DFT results

Al₄As₃Sb (P4̄3m) by DD-r2SCANH with spin-orbit coupling → excess of the least direct gap over the band gap by DD-r2SCANH 0.00 eV
Ga₂₀O₄₈Sc₁₁W (P1) by r²SCAN → largest atomic moment 1.45 μB, magnetisation 0.04 T
SeTeY₂ (R3m) by r2SCAN+rVV10 → elongation of the equilibrium shape 1.03, flatness of the equilibrium shape 1, share of the equilibrium shape on its main form of face 53 %, mean surface energy of the equilibrium shape 0.92 J/m², formation energy of a 5 nm particle -1.638 eV per atom, sphericity of the equilibrium shape 0.92
LiGa3As2Te2 (P-4m2) by r2SCAN+rVV10 → formation energy -0.55 eV per atom
La2SnSb (R-3m) by r²SCAN → formation energy -1.10 eV per atom
K6Si2O7 (P21/c), (10-2) surface by r²SCAN → ionization energy 3.40 eV
Ag₅Cd₅Li₂ (C2/m) by r2SCAN+rVV10 → shear modulus 25 GPa, Young's modulus 68 GPa
BaP₃Pt₂ (P2₁/c) by r2SCAN+rVV10 → shear modulus 35 GPa, Young's modulus 95 GPa
ZrSnSe4 (Imm2), (015) surface by r2SCAN+rVV10 → surface energy 0.27 J/m²
zinc-blende strontia (F4̄3m) by r2SCAN+U → volume 21.8 Å³ per atom; vs lab value: SrO (Fm-3m): volume = 17.19 Å³/atom (298 K, diffraction)
BiCa₂Na₃O₆ (Fddd) by r2SCAN for the defects, against the other code's G0W0 band edges → p-type doping limit above G0W0's valence-band top 1.99 eV, n-type doping limit below G0W0's conduction-band bottom 0.54 eV
InGa2AlO6 (Pna21) by r²SCAN → calculated band gap 3.14 eV
NiO₄Te (P2₁/c) by HSE06 → calculated least direct gap 2.58 eV
tetragonal dimanganese boride(1 1 0) slab (I4/mcm) by r²SCAN (remark: on the second side of (110), nearest to Mn, at a higher saddle than the lowest, with the bond at 1.27 Å) → transition-state energy for splitting H2O in r2SCAN -0.249 eV
NaCl-type tin arsenide(1 1 0) slab by r²SCAN → surface energy 0.51 J/m²
W₂Zr(1 0 0) slab (Fd3̄m) by r²SCAN → surface energy 3.27 J/m²